Formula  Symmetry  Case  Method  Remark  Result  observed
Rb2S3  Cmc21  (100) surface, 7.6 Å film  HSE06@PBE  -  ionisation energy 5.04 eV  -
(10-10)-oriented wurtzite cadmium telluride surface  P6_3mc  thickness t = 7.9 Å  DFT (r2SCAN)  -  CBM depth below vacuum 3.76 eV  CdTe (cubic, F-43m): electron affinity 4.28 eV
Pr2Ni2I (praseodymium nickel iodide)  P6_3/mmc  -  DFT (PBE)  -  magnetic moment 1.03 μB/atom  -
(11-20)-oriented ordered Hf0.5Zr0.5C surface  R-3m  thickness t = 9.9 Å  DFT (PBE)  -  nearest-neighbor distance averaged over all atoms 2.227 Å; film thickness measured between the outermost atomic centers 8.078 Å; minimum nearest-neighbour distance 2.169 Å  -
HfTaB2 (hafnium tantalum boride)  P4/mmm  Si_B (next to 4 Hf and 2 Ta), substituted fraction x = 1/16  DFT (r2SCAN)  doubtful  substitutional energy 1.27 eV  -
Hg-In compound HgIn  R-3m  Sn_In, doped at 1 in 16, biaxially strained by +2.4% in the (0001) plane  r2SCAN+D3(BJ)  -  substitutional energy 0.29 eV  -
GeO2  -  (001) film, about 9 Å thick, with S for the outermost O  DFT (PBE)  -  nearest-neighbor distance averaged over all atoms 1.917 Å; height difference Δz between the highest and lowest atoms 8.720 Å; distance from a substituent to the closest unsubstituted atom of the slab 2.097 Å  -
6R-lead iodide  -  two-dimensional structure, 1-layer-thick film  PBE+D3(BJ)  -  ionisation energy 6.33 eV  -
tantalum pentoxide  Pbam  -  DFT (PBEsol)  -  lattice parameter along the a axis 5.690 Å; b-axis lattice constant 11.99 Å; cell length c 3.566 Å  -
SnSi3CGe3  Cm  -  PET-OMAD-S (machine-learned potential)  -  compression modulus 89 GPa  -
AuCu3-type LuPd3  -  Ni_Pd, substituted fraction x = 1/24  DFT (PBEsol)  doubtful  N(E) within ~0.4 eV of EF 0.516 states/eV per atom; near-EF spin polarization -9.78 %; net magnetic moment of the simulation cell (spin only) 0.705 μ_B; highest spin moment of any atom 0.364 μ_B  -
ScSbSTe2  -  sheet  DFT (PBEsol)  doubtful  CBM depth below vacuum 3.45 eV  -
ordered In0.5Ga0.5S  -  two-dimensional structure  hybrid DFT (HSE06)  -  computed largest Eg near the Fermi energy 2.724 eV; computed occupied-unoccupied gap 2.724 eV  -
In6Al2P6SbAs  Cm  -  DFT-LDA  -  hole effective mass (harmonic mean over directions) 0.133 m_e  -
Bi4Sb4TeSe11  Pm  -  r2SCAN+D3(BJ)  doubtful: it includes the strain energy of another functional's geometry  ΔEf -0.35 eV/atom  -
W2Mo2S7Se  Pm  -  PBE+D3(BJ)  -  ΔEf -0.93 eV/atom  -
WSeTe  P-3m1  two-dimensional structure, 2-layer slab  HSE06@PBE  -  CBM depth below vacuum 3.78 eV  -
L21 ScCu2In  -  Pt_Cu, substituted fraction x = 1/16  DFT (PBEsol)  -  N(E) within ~0.4 eV of EF 0.389 states/eV per atom  -
(001)-oriented copper surface  -  thickness t = 14.5 Å  PBE+D3(BJ)  -  N(E) within ~0.2 eV of EF 0.328 states/eV per atom  -
Ta-W compound TaW  P2/m  -  SevenNet-0 (machine-learned potential)  -  mean atomic volume 17.1 Å³/atom  -
Al3GaN2As2  Cmm2  -  DFT (PBE)  -  mean atomic volume 16.3 Å³/atom  -
Ti4FeCo5Ga2  Amm2  -  DFT (PBEsol)  -  computed E_gap 0.00 eV  -
WMoS2Se2  P3m1  Fe_Mo, substituted fraction x = 1/4  MACE-MPA-0+D3(BJ) (machine-learned potential)  -  substitutional energy 2.07 eV  -
Si2COS  Cc  -  LAK  -  hole effective mass (harmonic mean over directions) 1.984 m_e  -
Ge2STe  Cm  -  PET-OMat-S (machine-learned potential)  -  ΔEf -0.14 eV/atom  -
(010)-oriented Y2Sc2AlPN4 surface  Imm2  thickness t = 4.5 Å  DFT (PBEsol)  -  CBM depth below vacuum 2.74 eV  -
delta-Ni2Al3  -  -  DFT-LDA  doubtful: it includes the strain energy of another functional's geometry  ΔEf -0.62 eV/atom  formation enthalpy -282.4 kJ/mol (hexagonal, 298 K)
BeNi3Al2  -  (010) film, about 12 Å thick ({110} on the underlying cubic axes), with Ga for the outermost Al  DFT (PBE)  -  nearest-neighbor distance averaged over all atoms 2.358 Å; height difference Δz between the highest and lowest atoms 10.30 Å; distance from a substituent to the closest unsubstituted atom of the slab 2.471 Å  -
Ni3Te2 (nickel telluride)  P2_1/m  (010) facet, thickness t = 5.7 Å  DFT (PBE)  -  N(E) within ~0.2 eV of EF 0.929 states/eV per atom  -
TaWMo2N4  P3m1  neutral Mo-on-W antisite, 32-atom cell, from the pure elements  PET-OMAD-S (machine-learned potential)  -  defect formation enthalpy ΔHf -0.62 eV  -
antimony telluride  -  two-dimensional structure  HSE06@PBE  -  CBM depth below vacuum 3.85 eV  -
(001)-oriented rock-salt silver chloride surface  -  thickness t = 16.3 Å  DFT (PBEsol)  -  computed smallest direct gap 2.176 eV  bulk AgCl (Fm-3m): smallest direct gap 5.1 eV (roughly, at an unstated temperature, from the absorption edge)